[HSE06@PBE] In2 La1 O6 Y1 (No. 156), at 3 gigapascals: computed band gap = 2.84 eV
[GGA-PBE] Cd2 Se1 Te2 Zn1 (No. 44), biaxially strained by +1% in the (100) plane: atomic volume = 32.2 Å³ per atom
[GGA-PBE] barium orthostannate (No. 139): E_f = -2.33 eV per atom
[rev-vdW-DF2] tellurium-I, [0001] axis strained by +3.6%, remaining dimensions unchanged (remark: without LO-TO splitting): highest-frequency Γ mode without LO–TO splitting = 116 cm^-1; vs experiment: unstrained Te (P3221): highest zone-centre phonon = 141 cm⁻¹ (Raman at room temperature)
[r²SCAN] TiMoSi4 (Amm2): electronic density of states near the Fermi level (within about 0.2 eV) = 0.498 states/eV per atom
[GGA-PBEsol] cadmium telluride (No. 180) (remark: doubtful: the gap is so narrow that the bands may be crossed or inverted): computed band gap = 0.09 eV; vs experiment: CdTe (zincblende, F-43m): band gap = 1.43 eV (298 K)
[GGA-PBE] Al1 B1 N2 (No. 156), +4.5% (0001) biaxial strain, out-of-plane dimension fixed: E_strain = 52.00 meV/atom, avg. in-plane stress (+ = tension) = 20.80 GPa
[GGA-PBE] Au1 Ni2 Sn1 (No. 123), +3.6% (001) biaxial strain, out-of-plane dimension fixed: electronic density of states near the Fermi level (within about 0.2 eV) = 0.650 states/eV per atom, ⟨vF⟩ = 3.494 10⁵ m/s, E_strain = 33.03 meV/atom, avg. in-plane stress (+ = tension) = 8.851 GPa